DFT results

PBE+D3(BJ) gives tetragonal Al3 As2 In1 Sb2 (space group P$\bar{4}$m2) a hole mass (harmonic mean over directions) of 0.158 m_e.
PET-OMAD-S (machine-learned potential) gives cubic F6 K1 Mg2 Rb1 (space group Fm$\bar{3}$m) a transverse speed of sound in a polycrystal of 3.523 km/s and an elastic Debye temperature of 493.9 K.
GFN1-xTB (tight binding) gives cubic BAs (under 10 GPa pressure) a volume of 12.4 Å³ per atom. Experiment gives BAs (F-43m) at ambient pressure a volume of 13.63 Å³/atom (diffraction).
GW (G0W0 from LDA) predicts that rock-salt BaSe has a theoretical smallest direct gap of 3.114 eV. Experimentally, it has a smallest direct gap of 3.66 eV (NaCl type, single crystal, 2 K, direct gap at X point).
HSE06@PBE gives NaCl-type SrS a theoretical band gap of 3.48 eV. As measured, SrS (Fm-3m) has a band gap of 4.1 eV (298 K).
PBEsol gives rock-salt TiN (space group Fm-3m) (+2.4% uniaxial strain along [001]) a density of 5.441 g/cm³, a mean distance to the nearest neighbour of 2.094 Å, a shortest distance from Ti to its first shell of neighbours of 2.094 Å, a longest distance from Ti to its first shell of neighbours of 2.152 Å and a mean transverse strain of -0.355 %. Experimentally, unstrained TiN (B1, Fm-3m) has a density of 5.39 g/cm³ (298 K, composition about TiN0.97).
r2SCAN predicts that vacancy-ordered double perovskite Rb$_2$TiCl$_6$ (space group Fm$\bar{3}$m) has a lattice constant a of 9.980 Å, a density of 2.883 g/cm³ and a mean distance to the nearest neighbour of 2.613 Å. When it is measured, a = 9.94 Å (K2PtCl6 type (J1_1)) and the density is 2.92 g/cm³ (298 K).
MACE-MPA-0 (machine-learned potential) gives CsCl-type ScCu a longitudinal speed of sound in a polycrystal of 5.111 km/s, a transverse speed of sound in a polycrystal of 2.852 km/s and an elastic Debye temperature of 365.2 K.
PBEsol gives α-MoB2 (space group P6/mmm) a volume of 8.6 Å³ per atom. Measurements on it find a volume of 8.36 Å³/atom (diffraction).
PBEsol predicts that Mg2HgSeTe2 (space group I-4m2) (remark: without LO-TO splitting) has a highest zone-center phonon frequency of 273 cm⁻¹.
PET-OMat-S (machine-learned potential) gives trigonal Al2 C2 Hf1 Ta3 (space group P3m1) a lowest optical phonon at the zone centre (negative if imaginary) of 57.02 cm⁻¹.
PBEsol predicts that trigonal Ag1 Al3 Cu1 (space group P3m1) has a resistivity times mean free path, ρλ (in the basal plane) of 12.65 10⁻¹⁶ Ω m², a resistivity times mean free path, ρλ (along c) of 13.75 10⁻¹⁶ Ω m², a Poisson's ratio (Hill average) of 0.367, a longitudinal speed of sound in a polycrystal of 5.176 km/s, a transverse speed of sound in a polycrystal of 2.371 km/s and an elastic Debye temperature of 315.8 K.
LDA predicts that rock-salt ZrN has a bulk modulus of 284 GPa. In the lab, it shows a bulk modulus of 248 GPa.
PET-OMAD-S (machine-learned potential) gives tetragonal Ir3 Ti1 (space group I4/mmm) an elastic constant C44 of 216.2 GPa, a Poisson's ratio (Hill average) of 0.248, a longitudinal speed of sound in a polycrystal of 5.420 km/s, a transverse speed of sound in a polycrystal of 3.135 km/s and an elastic Debye temperature of 428.8 K.
PBE predicts that alpha-Zr (under 4.5 GPa pressure) has a density of states within about 0.2 eV of the Fermi level of 1.006 states/eV per atom and a mean Fermi velocity of 3.379 10⁵ m/s.
PET-MAD-S 1.6 (machine-learned potential) gives tetragonal Cd3 S2 Se1 (space group I$\bar{4}$m2) a mean lattice thermal conductivity at 300 K of 7.491 W/(m K), a lattice thermal conductivity across the c axis at 300 K of 7.981 W/(m K) and a mean lattice thermal conductivity at 300 K with a single isotope of each element of 7.698 W/(m K).
MACE-MPA-0 (machine-learned potential) gives L12 Pt$_3$In (-1.5% biaxial strain parallel to (001), zero out-of-plane strain) an energy relative to the unstrained cell of 9.792 meV/atom and a mean in-plane stress, positive in tension of -6.482 GPa.
PBEsol predicts that Cd3SnSe4 (space group P4/mmm) has a volume of 23.3 Å³ per atom.
LDA gives hexagonal Ba1 Bi1 Li1 (space group P6$_3$/mmc) a volume of 31.2 Å³ per atom.
WC gives cubic Ca1 Tl1 (space group Pm$\bar{3}$m) (cell parameters taken from CaHg) (remark: doubtful) a mean Fermi velocity of 9.514 10⁵ m/s.
MACE-MPA-0 (machine-learned potential) gives hexagonal La1 Ru2 (space group P6/mmm) a formation energy of 0.00 eV per atom.
optB88-vdW predicts that rhombohedral KNbO$_3$ (space group R3m) (under 2 GPa pressure) has a theoretical smallest direct gap of 2.997 eV.
PBEsol gives tetragonal Lu1 N2 Ti1 (space group P4/mmm) a longitudinal speed of sound in a polycrystal of 7.034 km/s, a transverse speed of sound in a polycrystal of 4.328 km/s and an elastic Debye temperature of 636.6 K.
PBEsol gives fluorite-type NbH2 (space group Fm-3m) (+1.2% uniaxial strain along [001]) a density of states within about 0.2 eV of the Fermi level of 0.324 states/eV per atom, a mean Fermi velocity of 5.514 10⁵ m/s, a Drude plasma energy (mean over directions) of 6.012 eV, a Drude plasma energy (in the basal plane) of 5.923 eV, a Drude plasma energy (along c) of 6.185 eV and a resistivity times mean free path, ρλ (mean over directions) of 8.100 10⁻¹⁶ Ω m².
PET-OMat-S (machine-learned potential) predicts that Mo2RuCu (space group P4mm) has a volume of 14.4 Å³ per atom.
PBEsol gives half-Heusler HfNiSn (space group F-43m) a lattice constant a of 6.034 Å, a density of 10.76 g/cm³, a mean distance to the nearest neighbour of 2.613 Å, a shortest distance from Hf to its first shell of neighbours of 2.613 Å and a longest distance from Hf to its first shell of neighbours of 2.613 Å. Measurements on it find a = 6.08 Å (half-Heusler, synchrotron powder XRD) and a density of 10.5 g/cm³ (AgAsMg type, powder, X-ray density).
PET-OMAD-S (machine-learned potential) gives rhombohedral AlF$_3$ a bulk modulus of 37 GPa. Measurements on it find a bulk modulus of 53.06 GPa (powder, 295 K, diamond-anvil X-ray diffraction).
PBEsol predicts that tetragonal As1 Ca1 Rb1 (space group P4/nmm) has a lattice constant a of 5.107 Å, a lattice constant c of 7.847 Å, a density of 3.253 g/cm³ and a mean distance to the nearest neighbour of 3.115 Å.
PBEsol gives Zn4SeO3 (space group P-43m) a volume of 14.0 Å³ per atom.
PET-MAD-S 1.6 (machine-learned potential) gives TiSiC2 (space group P3m1) (+1.5% uniaxial strain along [11-20]) a volume of 11.8 Å³ per atom.
GFN1-xTB (tight binding) predicts that BN (space group Fmm2) (-0.5% biaxial strain in the (010) plane) has a theoretical band gap of 3.83 eV. In experiments on unstrained BN (hexagonal (α-BN), P63/mmc), the band gap is 6.0 eV (approximate).
PBEsol predicts that tetragonal Ag1 Ti2 (space group I4/mmm) (+3% biaxial strain parallel to (001), zero out-of-plane strain) has a density of states within about 0.2 eV of the Fermi level of 0.648 states/eV per atom, a mean Fermi velocity of 3.393 10⁵ m/s, a Drude plasma energy (mean over directions) of 3.734 eV, a Drude plasma energy (in the basal plane) of 3.426 eV, a Drude plasma energy (along c) of 4.282 eV and a resistivity times mean free path, ρλ (mean over directions) of 15.07 10⁻¹⁶ Ω m².